Calculated properties

Task: estimate the G₀W₀@r2SCAN (with r2SCAN's spin-orbit coupling added) result for orthorhombic Ga1 S3 Y1 (Ama2).
Answer: theoretical least direct gap by G0W0 with spin-orbit coupling 3.46 eV and theoretical excess of the least direct gap over the band gap by G0W0 with spin-orbit coupling 0.00 eV

Task: estimate the DFT (r2SCAN) result for Na3MoO3F3 (R3).
Answer: net magnetic moment 0.00 μB per atom

Task: estimate the PBEsol, with independent particles result for tetragonal Al4 Co5 Ge1 (P4/mmm) (gap: HSE06).
Answer: thickness for an optical density of 3 at 193 nm 40 nm, film's refractive index n at 193 nm 2.41 and film's extinction coefficient k at 193 nm 2.56

Task: estimate the phonons alone in r2SCAN, at 300 K result for orthorhombic S3 Sc4 (Cmmm).
Answer: mean free path of electrons at 300 K in r2SCAN, with any correction for spin-orbit coupling 5.1 nm and phonon-limited resistivity at 300 K in r2SCAN, with any correction for spin-orbit coupling 47.91 μΩ cm

Task: estimate the r2SCAN+rVV10 result for Ti2Ni-type Mg₂Pd.
Answer: plasma frequency along a 4.32 eV, plasma frequency along b 4.32 eV, plasma frequency along c 4.32 eV and highest plasma frequency of any direction 4.32 eV

Task: estimate the r2SCAN with the gap of HSE06, with independent particles result for monoclinic Ge1 Mg2 N4 Si1 (Pc).
Answer: film's extinction coefficient k at 193 nm 0.29 and film's refractive index n at 193 nm 2.75

Q: What does DFT (r2SCAN) give for the (102) face of tetragonal In5 Ir1 Na1 (P4/mmm)?
A: The work function is 3.80 eV.

Q: What does Boltzmann equation in the hybrid HSE06, with Ca's mass set to 139 give for monoclinic Ca1 Cr1 O6 Te1 (Cc) (temperature: 300, mass of: Ca, mass: 139.0) (remark: without scattering by spins)?
A: The mean lattice thermal conductivity at 300 K by the Boltzmann equation in HSE06, with one element's mass changed is 4.41 W/(m K), the lattice thermal conductivity in its best direction at 300 K by the Boltzmann equation in HSE06, with one element's mass changed is 5.40 W/(m K), the lattice thermal conductivity in its worst direction at 300 K by the Boltzmann equation in HSE06, with one element's mass changed is 2.91 W/(m K), the ratio of the best direction's lattice thermal conductivity to the worst's at 300 K by the Boltzmann equation in HSE06, with one element's mass changed is 1.85, the mean lattice thermal conductivity with one isotope of each element at 300 K by the Boltzmann equation in HSE06, with one element's mass changed is 4.47 W/(m K) and the lattice thermal conductivity along a at 300 K by the Boltzmann equation in HSE06, with one element's mass changed is 5.39 W/(m K).

Task: estimate the hybrid DFT (HSE06) result for monoclinic Be1 Cu1 Ga1 Se3 (Cm).
Answer: theoretical least direct gap 1.85 eV

Task: estimate the r2SCAN+rVV10 result for rhombohedral Ba1 Br3 Rb1 (R3c).
Answer: net magnetic moment 0.00 μB per atom

Task: estimate the DFT (r2SCAN) result for the (001) surface of InSi3C3N (Pm) (remark: may be polar).
Answer: surface energy 2.10 J/m²

Task: estimate the Boltzmann equation in r2SCAN result for monoclinic Ba2 Ca1 O6 U1 (P2₁/c).
Answer: share of the lattice thermal conductivity that is tunnelling between modes at 300 K by the Boltzmann equation in r2SCAN 24.27 %, ratio of the lattice thermal conductivity in r2SCAN at 300 K in the best direction to that in the worst 1.16, lattice thermal conductivity in r2SCAN at 300 K in the worst direction 1.39 W/(m K), mean width of the phonons, as a share of their frequency, in r2SCAN at 300 K 4.4 % and mean lattice thermal conductivity at 300 K by the Boltzmann equation in r2SCAN 1.51 W/(m K)

Task: estimate the DFT (r2SCAN) result for trigonal O8 Pb3 Si1 (P3₂21).
Answer: net magnetic moment 0.00 μB per atom

Q: What does hybrid DFT (HSE06) give for monoclinic Al5 Sb3 Te3 (Cm)?
A: The formation energy is -0.40 eV per atom.

Q: What does r2SCAN+U give for triclinic Ca3 Cr2 La1 O12 Ti2 (P1)?
A: The bulk modulus is 190 GPa.

Q: What does DFT (r2SCAN) give for YAlSe3 (Pm)?
A: The density is 4.12 g/cm³, the energy above competing phases is 16 meV/atom and the cohesive energy is 4.65 eV/atom.

Q: What does r2SCAN+rVV10 give for orthorhombic Ca3 Ga4 O9 (Cmm2) (remark: without LO-TO splitting)?
A: The highest zone-center phonon frequency is 790 cm⁻¹.

Task: estimate the Boltzmann equation in r2SCAN+U result for Cu2NiSiO5 (C2/c) (temperature: 300).
Answer: mean width of the phonons, as a share of their frequency, in r2SCAN+U at 300 K 3.3 % and share of the lattice thermal conductivity that is tunnelling between modes in r2SCAN+U at 300 K 16.52 %

Q: What does strained cells' stresses (r2SCAN) give for triclinic Ga4 O11 Sc4 (P1)?
A: The longitudinal modulus, as AMSET was given it is 231 GPa.

Task: estimate the DD-r2SCANH with spin-orbit coupling result for zinc-blende magnesium telluride.
Answer: theoretical band gap 3.86 eV
When it is measured, the band gap is 3.6 eV.

Q: What does r2SCAN+rVV10 give for pyrite-type MgSe₂?
A: The lattice thermal conductivity in its best direction at 300 K by the Boltzmann equation in r2SCAN is 7.39 W/(m K).

Task: estimate the hybrid DFT (HSE06) result for GeNb2O6 (C2/c).
Answer: theoretical band gap 2.88 eV

Task: estimate the r2SCAN+rVV10, from the optical spectrum result for SrNi2Si (Pmmn).
Answer: plasma energy of the free electrons 4.07 eV

Task: estimate the DD-r2SCANH with spin-orbit coupling result for monoclinic Cd1 Cu1 Ga1 S3 (Cm).
Answer: excess of the least direct gap over the band gap by DD-r2SCANH 0.00 eV

Task: estimate the DFT (r2SCAN) result for monoclinic Al1 B2 Bi1 O6 (C2).
Answer: electronic permittivity 2.97, lowest optical vibration at Γ 114 cm⁻¹ and highest vibration at Γ, with the longitudinal shift 1492 cm⁻¹

Task: estimate the Boltzmann equation in r2SCAN+rVV10 result for Cu2CdSnTe3S (Cm).
Answer: share of the lattice thermal conductivity that is tunnelling between modes at 300 K by the Boltzmann equation in r2SCAN 2.00 %, ratio of the best direction's lattice thermal conductivity to the worst's at 300 K by the Boltzmann equation in r2SCAN 1.33, lattice thermal conductivity in its worst direction at 300 K by the Boltzmann equation in r2SCAN 3.32 W/(m K), mean width of the phonons, as a share of their frequency, in r2SCAN with dispersion forces at 300 K 2.1 % and mean lattice thermal conductivity at 300 K by the Boltzmann equation in r2SCAN 3.95 W/(m K)

Q: What does derived from AMSET without the carriers' screening of phonons (r2SCAN's bands fitted to HSE06's, with spin-orbit coupling), and from the phonons' Boltzmann equation (r2SCAN) give for trigonal ordered Ga₀.₅Al₀.₅N (P3m1)?
A: The peak figure of merit with holes at 600 K for the lattice scaled from 300 K is 0.0070.

Q: What does r2SCAN, with independent particles give for tetragonal O4 Ru1 Ta1 (I4₁md)?
A: The film's extinction coefficient k at 193 nm is 1.41, the film's refractive index n at 193 nm is 2.43 and the thickness for an optical density of 3 at 193 nm is 73 nm.

Task: estimate the DFT (r2SCAN) result for Y2W2C3 (C2/m).
Answer: shear modulus 117 GPa and Young's modulus 288 GPa

Task: estimate the Meep, on r2SCAN+U with the gap of HSE06 result for triclinic Ag1 Fe1 O7 V2 (P-1).
Answer: wire-grid extinction ratio at 193 nm 36.2 dB and wire-grid transmittance at 193 nm 28 %

Q: What does DD-RSH-CAM give for Tm2Te4O11 (C2/c) (remark: 4f levels left out)?
A: The theoretical excess of the least direct gap over the band gap by DD-RSH-CAM is 0.07 eV.

Task: estimate the hybrid DFT (HSE06) result for Mg4Ta2O9 (P21/c).
Answer: theoretical least direct gap 5.72 eV, theoretical band gap with spin-orbit coupling 5.69 eV, density 6.35 g/cm³ and energy above competing phases 75 meV/atom